Simulation summary

Formula	Space group	Functional	Remark	Result	measured
LiBiFe2O6	Fdd2, No. 43	r²SCAN+U	-	largest atomic moment 3.94 μB; magnetisation 0.00 T; lead of parallel spins over the best other order -7.1 meV per magnetic atom	-
cesium hexachlororhenate	Fm-3m, No. 225	r2SCAN meta-GGA	-	largest atomic moment 1.84 μB; magnetisation 0.00 T; lead of parallel spins over the best other order -5 meV per magnetic atom	-
Mg4NiS5	R-3m, No. 166	r2SCAN meta-GGA	the magnetic order is undecided	largest atomic moment 1.48 μB; magnetisation 0.14 T; lead of parallel spins over the best other order 0.0 meV per magnetic atom	-
SmScGe	I4/mmm, No. 139	GGA-PBE	4f moments left out	largest atomic moment 0.18 μB; magnetisation 0.12 T; size of the spin polarisation at Fermi level 21 %; lead of parallel spins over the best other order 7 meV per magnetic atom	saturation moment per atom 0.06667 μB (approximate)
NaOsO3	R-3, No. 148	r2SCAN meta-GGA	-	largest atomic moment 1.18 μB; magnetisation 0.00 T; lead of parallel spins over the best other order -287 meV per magnetic atom	NaOsO3 (perovskite, Pnma): ordered moment 1 μB (for Os)
Nb2Co4GaGe	P4/mmm, No. 123	r2SCAN meta-GGA	-	largest atomic moment 1.32 μB; magnetisation 0.56 T; size of the spin polarisation at Fermi level 95 %; lead of parallel spins over the best other order 148 meV per magnetic atom	-
Rb2MnCl6	Fm-3m	r²SCAN+U+rVV10	-	largest atomic moment 3.16 μB; magnetisation 0.00 T; lead of parallel spins over the best other order -3 meV per magnetic atom	-
K2CoS3	C2/m, No. 12	r2SCAN meta-GGA	-	largest atomic moment 2.37 μB; magnetisation 0.00 T; lead of parallel spins over the best other order -60 meV per magnetic atom	-
VPO4·2H2O	P2_1/c, No. 14	r²SCAN+U+rVV10	the magnetic order is undecided	largest atomic moment 1.55 μB; magnetisation 0.21 T	-
Cr2UO6	Fddd, No. 70	r²SCAN+rVV10	-	largest atomic moment 2.25 μB; magnetisation 0.00 T; lead of parallel spins over the best other order -98 meV per magnetic atom	-
Na3Co2O6	Fdd2, No. 43	r2SCAN meta-GGA	the magnetic order is undecided	largest atomic moment 0.99 μB; magnetisation 0.31 T; size of the spin polarisation at Fermi level 100 %	-
modified pyrochlore RbNiCrF6	Imma, No. 74	r2SCAN meta-GGA	the magnetic order is undecided	largest atomic moment 2.37 μB; magnetisation 0.09 T; lead of parallel spins over the best other order -11 meV per magnetic atom	-